{"formula": "HfNiGeSi", "sg": "P4/nmm", "xc": "r2SCAN", "volume [A^3/atom]": 15.3}
{"formula": "tetragonal Ti2TaMoCu2", "sg": "P4mm", "xc": "HSE12s", "density of states N(E) averaged over approximately EF ± 0.2 eV [states/eV per atom]": 0.632}
{"formula": "SnZr3Se6Te2", "sg": "P3m1", "case": "at 4.5 GPa", "xc": "N12-SX", "calculated band gap [eV]": 0.00}
{"formula": "monoclinic C24H16", "sg": "P2_1", "case": "at a pressure of 4 GPa", "xc": "r²SCAN+D3(BJ)", "hole effective mass (harmonic mean over directions) [mₑ]": 1.592}
{"formula": "monoclinic Ag6Ge2O7", "sg": "P2_1", "case": "under uniaxial strain of +1% in the [001] direction", "xc": "HISS", "calculated band gap [eV]": 1.91}
{"formula": "orthorhombic MoTlO4", "sg": "Cmmm", "xc": "LDA", "net magnetic moment μ [μB/atom]": 0.12}
{"formula": "C4H9N7", "sg": "P21/m", "case": "at 8 GPa", "xc": "r²SCAN+D3(BJ)", "distance from H to its farthest first-shell neighbor [angstrom]": 1.074, "relative change in volume ΔV/V0 [%]": -22.32}
{"formula": "tetragonal IrRuNi4Al6", "sg": "I4mm", "xc": "PBEsol", "calculated band gap [eV]": 0.00}
{"formula": "L10 PtFe", "case": "+1.6% biaxial strain in (001), no Poisson relaxation", "xc": "r²SCAN+rVV10", "remark": "not the ground state", "net magnetic moment μ [μB/atom]": 0.00, "experiment": "unstrained PtFe (P4/mmm): net moment 1.7 μB/atom"}
{"formula": "tetragonal ordered Mg0.4Zn0.6S", "sg": "I-4m2", "xc": "PBEsol", "hole effective mass (harmonic mean over directions) [mₑ]": 0.489}
{"formula": "Pt4CoAl5", "sg": "P4/mmm", "xc": "HSE06", "heat of formation [eV atom⁻¹]": -1.01}
{"formula": "Ir2CoAl3", "sg": "P4/mmm", "xc": "r²SCAN-L", "density of states N(E) averaged over approximately EF ± 0.2 eV [states/eV per atom]": 0.197, "spin polarisation of the electronic states near the Fermi level [%]": 40.22, "highest spin moment of any atom [Bohr magnetons]": 0.574}